Compound & Space group & Case & Theory & Remark & Result & measured \\
\hline
Ga$_4$Al$_4$Sb$_5$As$_3$ & P3m1 & -1.5% biaxial strain in the (11-20) plane & optPBE-vdW & - & calculated energy band gap 0.00 eV & - \\
Nb$_3$In & P4/mmm & - & MACE-MPA-0 (machine-learned potential) & - & cell volume per atom 19.1 Å^3/atom & Nb3In (Pm-3n): volume = 18.64 Å³/atom (diffraction) \\
BaB$_2$GeO$_6$ & R$\bar{3}$ & - & HSE06 hybrid DFT & doubtful & hole effective mass m$_h$* harmonically averaged over directions 2.160 m_0 & - \\
Co2Ir3Al4 & Pmmm & spins 120° spiral & DFT-LDA & - & total magnetic moment per atom 0.00 μB/atom & - \\